In the lab, LiInS2 (orthorhombic, Pna21) shows a band gap of 3.57 eV. r2SCAN+rVV10 predicts that LiInS$_{2}$ [I4/mcm] has a computed band gap of 2.3 eV. HSE12s gives Mg$_{3}$Hf$_{3}$NiPd$_{5}$ [Cmm2] (P = 4 GPa) a computed band gap of 0.0 eV. DD-PBE0+SOC predicts that Sr$_{2}$AsI [R$\bar{3}$m] (+3% [1$\bar{1}$00] uniaxial strain) has a computed band gap of 2.5 eV. HSE06 predicts that CdZn$_{2}$Te$_{3}$ [Cm] has a computed band gap of 2.0 eV. PBEsol gives Y$_{2}$GaAlC [P4/mmm] a computed band gap of 0.0 eV. LDA predicts that Ti$_{6}$MoAlC$_{4}$ [P$\bar{6}$m2] has a computed band gap of 0.0 eV. PBEsol gives In$_{4}$Al$_{3}$P$_{4}$Bi$_{3}$ [R3m] (keeping the In$_{4}$Al$_{3}$P$_{4}$Sb$_{3}$ lattice) a computed band gap of 0.0 eV. Measurements on Ga0.25Al0.75N (alloy, wurtzite, P63mc) find a band gap of 5.25 eV (film, 300 K, deep-UV photoluminescence). evGW0@r2SCAN gives ordered Ga$_{0.25}$Al$_{0.75}$N [P$\bar{4}$3m] (ε$_{biax}$ = +0.75% in the (001) plane) a computed band gap of 5.0 eV. RS-DDH predicts that PbMgSSe [P6$_{3}$mc] (P = 1 GPa) has a computed band gap of 2.1 eV. HSE12s predicts that In$_{2}$S [Cmcm] (ε$_{biax}$ = -4.5% in the (001) plane) has a computed band gap of 0.0 eV. In experiments on WSi2 (hexagonal, P6222), the band gap is 0.4 eV (film, from temperature dependence of resistivity, resistivity versus temperature). sX-LDA gives hexagonal WSi$_{2}$ a computed band gap of 0.2 eV. r2SCAN predicts that AgSnF$_{6}$ [P$\bar{1}$] (ε$_{biax}$ = +1.5% in the (001) plane) has a computed band gap of 0.0 eV. HISS gives Sc$_{4}$InC$_{2}$S [P$\bar{6}$m2] a computed band gap of 0.0 eV. LDA gives Li$_{2}$Be$_{2}$PAs [P4mm] a computed band gap of 1.0 eV. HISS predicts that Ni$_{3}$Zn$_{3}$Ge [R$\bar{3}$m] has a computed band gap of 0.0 eV. HSE12 gives KLiAl$_{2}$Si$_{2}$ [P4mm] a computed band gap of 0.0 eV. BLYP gives Rb$_{2}$Mg$_{2}$PSb [P4mm] a computed band gap of 0.9 eV. As measured, V3In (phase not stated) has a band gap of 0 eV (a metal, no gap). PBEsol predicts that V3In [Cmmm] has a computed band gap of 0.0 eV. r2SCAN predicts that LuZnNO [P4/mmm] has a computed band gap of 0.4 eV. HSE06 predicts that SrAg$_{5}$ [F$\bar{4}$3m] (P = 2 GPa) has a computed band gap of 0.0 eV. r2SCAN gives Fr2AgGaF6 [Fm-3m] (+0.75% biaxial strain in the (111) plane) a computed band gap of 3.4 eV. LDA gives CsRb$_{2}$InBr$_{3}$Cl [Pm] (ε$_{biax}$ = -0.8% in the (001) plane) a computed band gap of 3.1 eV. HSE06 predicts that Ga$_{3}$AlPAs$_{3}$ [Pmm2] (+3% biaxial strain in (001), no Poisson relaxation) has a computed band gap of 1.4 eV. HSE12s predicts that Ta$_{2}$V$_{2}$CN [Imm2] has a computed band gap of 0.0 eV.